First-principles data

At the DFT (PBEsol) level, Mo3Fe3In2 (space group R-3m) shows a volume of 14.5 Å³ per atom. According to LAK, ScVSe2Te2 (space group P-6m2) has a net magnetic moment of 0.23 μB per atom. According to PBE0@PBE, a sheet of BiSbSTe2 (remark: doubtful) has an electron affinity of 3.71 eV. According to DFT (PBEsol), TiMoN2 (space group P-3m1, no. 164) (remark: doubtful) has a density of states within about 0.2 eV of the Fermi level of 0.266 states/eV per atom and a mean Fermi velocity of 3.501 10⁵ m/s. At the DFT-LDA level, Ga7AlSb8 (space group Pmm2) (-1.6% biaxial strain in the (001) plane) shows a volume of 27.4 Å³ per atom. According to rev-vdW-DF2, ZrMo3Fe3Ge6 (space group Cmm2, no. 35) (remark: not the ground state) has a net magnetic moment of 0.53 μB per atom. At the DFT (PBEsol) level, L21 TiFe2Sn shows a volume of 13.3 Å³ per atom. Experiment gives it a volume of 14.01 Å³/atom (diffraction). At the rigid-ion Morse (force field) level, MgZnO2 (space group P3m1) shows an energy relative to the P4/mmm structure of 93.57 meV/atom. At the GFN1-xTB (tight binding) level, NbMo3S8 (space group Pmm2, no. 25) (remark: doubtful: it relaxed to a cell whose proportions differ from the given one's by over 8%) shows a volume of 17.3 Å³ per atom. At the PBE0@PBE level, SiO2 (space group P6322) shows a theoretical smallest direct gap of 8.053 eV. Experimentally, SiO2 (P42/mnm) has an optical gap of 8.75 eV (single crystal, 290 K, optical absorption threshold). According to PBE+SOC, Ba6AgIn (space group P-6m2, no. 187) (under an applied pressure of 1 GPa) has a density of states within about 0.2 eV of the Fermi level of 1.377 states/eV per atom. At the DFT (r2SCAN) level, TaMo (space group Cmmm, no. 65) shows a density of 13.72 g/cm³, a mean distance to the nearest neighbour of 2.730 Å, a lattice constant a of 3.202 Å, a lattice constant b of 4.621 Å, a lattice constant c of 13.58 Å and a mean distance from the Ta site to its 8 nearest neighbours of 2.825 Å. At the PET-OMat-S (machine-learned potential) level, Fe2Ni4GeSi (space group P4/mmm, no. 123) shows a volume of 11.4 Å³ per atom. According to revPBE, PbSrZr2O6 (space group I-42m, no. 121) (remark: doubtful: it includes the strain energy of another functional's geometry) has a formation energy of -2.84 eV per atom. According to PBE+D3, ZnSnO2 (space group P4mm) has a volume of 16.9 Å³ per atom. At the PBE+D3(BJ) level, AlP3N4 (space group Pmm2) shows a density of states within about 0.2 eV of the Fermi level of 0.259 states/eV per atom. At the BLYP level, Sr2GeTiO6 (space group P-3m1, no. 164) (with the lattice vectors of Sr2GeMnO6) shows a theoretical smallest direct gap of 2.527 eV. At the DFT (PBEsol) level, Ta3W2Ru5 (space group P2/m) (+2% biaxial strain in the (001) plane) shows a theoretical band gap of 0.00 eV. At the DFT (PBE) level, Ag2Hg (space group P-6m2, no. 187) shows a formation energy of 0.08 eV per atom. According to PBE0@PBE, CuPt-ordered GaP0.5As0.5 has a theoretical smallest direct gap of 2.474 eV. Experiment gives GaP0.5As0.5 (alloy, F-43m) a smallest direct gap of 2.04 eV (polycrystal, 1e+17 carriers per cm³, 300 K, electroreflectance). At the DFT (PBE) level, LiScBi2O7 (space group C2) (remark: doubtful) shows a hole mass (harmonic mean over directions) of 2.368 m_e. According to DFT-LDA, ScGe2SbTe5 (space group P3m1, no. 156) (under biaxial strain of +0.75% in the (0001) plane) has a theoretical band gap of 0.40 eV. According to PET-OMat-S (machine-learned potential), CuAu-type Ga0.5In0.5P (+2.4% biaxial strain parallel to (001), zero out-of-plane strain) has an energy relative to the unstrained cell of 11.80 meV/atom and a mean in-plane stress, positive in tension of 3.151 GPa. At the DFT (PBEsol) level, KInS2 (space group R-3m, no. 166) (+1.5% biaxial strain parallel to (0001), zero out-of-plane strain) shows a static dielectric constant of 13.8. At the DFT-LDA level, ordered Sn0.5Ge0.5 (space group P6_3mc, no. 186) shows a volume of 27.6 Å³ per atom. According to PET-OMat-S (machine-learned potential), Zr2VCo3Si3 (space group Amm2, no. 38) has a bulk modulus of 170 GPa. According to DFT (PBE), NaScBi2Sb2 (space group Pm) has a volume of 28.2 Å³ per atom. At the SevenNet-l3i5 (machine-learned potential) level, L12 Fe3Ni shows a bulk modulus of 151 GPa. According to GW (G₀W₀@PBE), Sn2GeSiO8 (space group Pm, no. 6) has a theoretical band gap of 2.82 eV. According to DFT (PBE), Cu3Au-type MnNi3 has a density of states within about 0.2 eV of the Fermi level of 0.985 states/eV per atom, a mean Fermi velocity of 2.451 10⁵ m/s, a spin polarisation near the Fermi level of 7.86 % and a largest spin moment on one atom of 3.020 μB. In the lab, it shows an ordered moment of 3.18 μB (powder, for Mn, ordered, W = 0.905, neutron diffraction). At the DFT (PBE) level, hexagonal LaCl3 (space group P63/m) shows a volume of 27.3 Å³ per atom. According to PBE0@PBE, Zn2HfSnO6 (space group R3, no. 146) (+1.6% biaxial strain parallel to (11-20), zero out-of-plane strain) has a theoretical smallest direct gap of 5.068 eV.